First-principles data

Experimentally, WO3 (Pm-3m) has a = 3.772 Å (powder). Experimentally, WO3 (P21/c) has a density of 7.16 g/cm³ (specific gravity).
Q: What does GGA-PBEsol give for ReO3-type WO3?
A: The lattice constant a is 3.808 Å, the density is 6.970 g/cm³, the mean distance to the nearest neighbour is 1.904 Å and the mean distance from W to its 6 nearest neighbours is 1.904 Å.

Q: What does GGA-PBE give for oxygen incorporated on the nitrogen sublattice (O_N) (next to 1 Al and 3 Ga) in hexagonal GaAl2N3 (space group P63mc) (16.7% O doping)?
A: The lattice constant a is 3.159 Å, the lattice constant c is 15.71 Å, the mean distance from the doped site to its 4 nearest neighbours is 2.049 Å and the change in volume per atom is 2.815 %.

Task: estimate the PBE+D3(BJ) result for monoclinic BiSbS3 (space group P21/m).
Answer: lattice constant a 6.903 Å, lattice constant b 3.944 Å, lattice constant c 9.394 Å, density 5.720 g/cm³, mean distance to the nearest neighbour 2.666 Å and β of the conventional cell 104.2 °

Q: What does GGA-PBE give for nickel incorporated on the cobalt sublattice (Ni_Co) (14-fold site) in monoclinic Fe3Co2Pt (space group P2/m) (12.5% Ni doping) (remark: doubtful: the cells may differ in a second way, such as a distortion that only some of them made, so their differences needn't come from the stated change)?
A: The lattice constant a is 6.494 Å, the lattice constant b is 2.768 Å, the lattice constant c is 8.490 Å, the mean distance from the doped site to its 14 nearest neighbours is 2.692 Å and the change in volume per atom is -0.174 %.

Task: estimate the rev-vdW-DF2 result for 2H-VTe2.
Answer: lattice constant a 3.589 Å, lattice constant c 13.52 Å, density 6.745 g/cm³, mean distance to the nearest neighbour 2.703 Å and mean spacing of the layers 6.758 Å

Task: estimate the r2SCAN+D3(BJ) result for zirconium incorporated on the hafnium sublattice (Zr_Hf) in trigonal HfTaTe4 (space group P-3m1) (on 1 of 4 sublattice sites).
Answer: lattice constant a 3.827 Å, lattice constant c 13.58 Å, mean distance from the doped site to its 6 nearest neighbours 2.873 Å and change in volume per atom -0.085 %

Q: What does GGA-PBEsol give for trigonal Ga3PAsSb (space group P3m1)?
A: The lattice constant a is 4.058 Å and the lattice constant c is 9.964 Å.

Q: What does GGA-PBEsol give for orthorhombic Ti3Al5 (space group Pmmm)?
A: The lattice constant a is 3.885 Å, the lattice constant b is 4.000 Å and the lattice constant c is 8.054 Å.

Experimentally, HfSiO4 (hafnon, zircon type, I41/amd) has a density of 7 g/cm³.
Q: What does GGA-PBE give for orthorhombic HfSiO4 (space group Cmmm)?
A: The lattice constant a is 6.377 Å, the lattice constant b is 6.579 Å, the lattice constant c is 2.980 Å, the density is 7.186 g/cm³, the mean distance to the nearest neighbour is 1.863 Å and the shortest distance between two atoms is 1.778 Å.

Q: What does r2SCAN meta-GGA give for chlorine incorporated on the oxygen sublattice (Cl_O) in rhombohedral MnO (space group R-3m) (on 1 of 14 sublattice sites)?
A: The lattice constant a is 3.200 Å, the lattice constant c is 7.623 Å, the mean distance from the doped site to its 6 nearest neighbours is 2.489 Å and the change in volume per atom is 4.718 %.

Task: estimate the r2SCAN meta-GGA result for a sheet of MnBi2Te4.
Answer: lattice constant a 4.331 Å and height between the outermost atoms 10.88 Å

Task: estimate the r2SCAN meta-GGA result for lead incorporated on the indium sublattice (Pb_In) in trigonal ordered In0.5Ga0.5Sb (space group P3m1) (on 1 of 9 sublattice sites).
Answer: lattice constant a 4.500 Å, lattice constant c 7.396 Å, mean distance from the doped site to its 4 nearest neighbours 2.920 Å and change in volume per atom 1.105 %

Q: What does r2SCAN meta-GGA give for yttrium incorporated on the calcium sublattice (Y_Ca) in tetragonal CaLa2S4 (space group I-42d) (on 1 of 4 sublattice sites)?
A: The lattice constant a is 8.648 Å, the lattice constant c is 8.740 Å, the mean distance from the doped site to its 8 nearest neighbours is 2.945 Å and the change in volume per atom is -0.883 %.

When Ni (Fm-3m) is measured, a = 3.524 Å (fcc) and the density is 8.9 g/cm³ (fibre).
Q: What does GGA-PBEsol give for cubic Ni (space group Fm-3m)?
A: The lattice constant a is 3.464 Å, the density is 9.383 g/cm³, the mean distance to the nearest neighbour is 2.449 Å and the shortest distance between two atoms is 2.449 Å.

Task: estimate the PBE+D3(BJ) result for silicon incorporated on the antimony sublattice (Si_Sb) (site 1 of 3) in triclinic BiSb3Se4Te2 (space group P1) (on 1 of 9 sublattice sites).
Answer: lattice constant a 4.093 Å, lattice constant b 7.119 Å, lattice constant c 9.915 Å, mean distance from the doped site to its 3 nearest neighbours 2.441 Å and change in volume per atom -1.891 %

Task: estimate the PBE+D3(BJ) result for hexagonal GaBNP (space group P-6m2).
Answer: lattice constant a 3.199 Å and lattice constant c 6.673 Å

Q: What does PBE+D3(BJ) give for hexagonal GaBNAs (space group P-6m2)?
A: The lattice constant a is 3.294 Å, the lattice constant c is 6.770 Å, the density is 4.423 g/cm³, the mean distance to the nearest neighbour is 1.902 Å and the mean distance from Ga to its 3 nearest neighbours is 1.902 Å.

Q: What does GGA-PBE give for orthorhombic Au3Bi (space group Pmmn)?
A: The lattice constant a is 4.647 Å, the lattice constant b is 5.967 Å, the lattice constant c is 6.164 Å, the density is 15.55 g/cm³, the mean distance to the nearest neighbour is 2.922 Å and the shortest distance between two atoms is 2.868 Å.

Experiment gives PtSn (P63/mmc) a = 4.1, c = 5.42 Å (NiAs type).
Q: What does GGA-PBEsol give for NiAs-type PtSn?
A: The lattice constant a is 4.124 Å and the lattice constant c is 5.440 Å.

Q: What does GGA-PBEsol give for MnNi3F8 (space group P2/m)?
A: The lattice constant a is 4.684 Å, the lattice constant b is 3.090 Å and the lattice constant c is 9.364 Å.

Task: estimate the r2SCAN meta-GGA result for trigonal TiNb3C2N2 (space group P3m1).
Answer: lattice constant a 2.997 Å and lattice constant c 22.59 Å

Task: estimate the GGA-PBEsol result for triclinic Y2TaNbO8 (space group P1).
Answer: lattice constant a 5.146 Å, lattice constant b 5.178 Å and lattice constant c 5.334 Å

Q: What does GGA-PBEsol give for Pd substituting for Ir in LiIrGa2 (space group I4/mmm) (under +1.5% of biaxial strain in the (001) plane, 25% Pd)?
A: The lattice constant a is 4.330 Å, the lattice constant c is 5.933 Å, the mean distance from the doped site to its 14 nearest neighbours is 2.811 Å and the change in volume per atom is 0.673 %.

As measured, MoO2 (P42/mnm) has a = 4.847, c = 2.814 Å (diffraction). As measured, MoO2 (rutile-type) has a density of 6.47 g/cm³.
Q: What does GGA-PBE give for rutile MoO2 (space group P42/mnm)?
A: The lattice constant a is 4.668 Å, the lattice constant c is 3.196 Å, the density is 6.100 g/cm³, the mean distance to the nearest neighbour is 2.012 Å and the shortest distance between two atoms is 2.012 Å.